GePbCSn in P-4m2
functional: BEEF-vdW
calculated electronic band gap: 0.00 eV

Zn6Te5S in Cm, +2% biaxial strain in the (001) plane, other dimensions held
functional: rVV10
calculated electronic band gap: 0.17 eV

potassium hexafluorobromate in R-3m
functional: DD-RSH-CAM
calculated electronic band gap: 7.89 eV

half-Heusler LiZnAs in F-43m, at 4.5 GPa
functional: r²SCAN
calculated electronic band gap: 1.32 eV
measured: LiZnAs (F-43m) at ambient pressure: band gap 1.51 eV

CoRu3Ni4 in P4/mmm
functional: GGA-PBEsol
calculated electronic band gap: 0.00 eV

stannite-type HgCu2GeS4, +0.5% biaxial strain in the (110) plane
functional: GAM
calculated electronic band gap: 0.28 eV
measured: unstrained HgCu2GeS4 (high-temperature orthorhombic, Pmn21): band gap 1.6 eV

AlInTiY in P4mm, on the lattice of YScInAl
functional: PBEsol+DMFT
calculated electronic band gap: 0.00 eV

InZn3LaCa in P3m1, on the lattice of BaLaZn3In
functional: HSE
calculated electronic band gap: 0.00 eV

4H-gallium selenide
functional: r2SCAN+D3(BJ)
calculated electronic band gap: 1.48 eV
measured: GaSe (P63mc): band gap 3.5 eV (film, 1 layer, 77 K, scanning tunnelling spectroscopy)

NiRuP in P-62m
functional: HSE
calculated electronic band gap: 0.00 eV

PdZr2N in P6_3/mmc
functional: HISS
calculated electronic band gap: 0.00 eV

silver fluoride in P6_3/mmc, +1.2% biaxial strain in the (0001) plane
functional: HSE
remark: doubtful: it relaxed to a cell whose proportions differ from the given one's by over 8%
calculated electronic band gap: 1.61 eV
measured: unstrained AgF (Fm-3m): band gap 2.8 eV (4.8 K)

MgCu2ZrTe4 in I-42m
functional: optB88-vdW
calculated electronic band gap: 0.73 eV

Ru3CN2 in Amm2, on the lattice of Ta3CN2
functional: HSE
calculated electronic band gap: 0.00 eV

MoW2Ta in Immm
functional: LDA
calculated electronic band gap: 0.00 eV

Cr3Si-type SnMo3, -3% biaxial strain in the (001) plane
functional: HSE
calculated electronic band gap: 0.00 eV

In3P2As in P-3m1, -0.5% uniaxial strain along [0001]
functional: LDA
calculated electronic band gap: 0.00 eV

CdSnS2 in R-3m
functional: r²SCAN
calculated electronic band gap: 0.49 eV

NbPt2Zn3 in P4/mmm, on the lattice of NbNi2Zn3
functional: HSE12s
calculated electronic band gap: 0.00 eV

TiZrHfS6 in P3m1
functional: r2SCAN+D3(BJ)
calculated electronic band gap: 0.64 eV

Ag2SiTe3 in P21/c
functional: HSE
calculated electronic band gap: 1.06 eV

In3Al2P3As2 in R3m
functional: r²SCAN
calculated electronic band gap: 1.15 eV

PtTiS2Se2 in C2/m, on the lattice of SnPtS2Se2
functional: PBEsol+DMFT
calculated electronic band gap: 0.27 eV

ZnHgS2 in Pmn21, +0.75% biaxial strain in the (001) plane
functional: M06-2X
calculated electronic band gap: 3.93 eV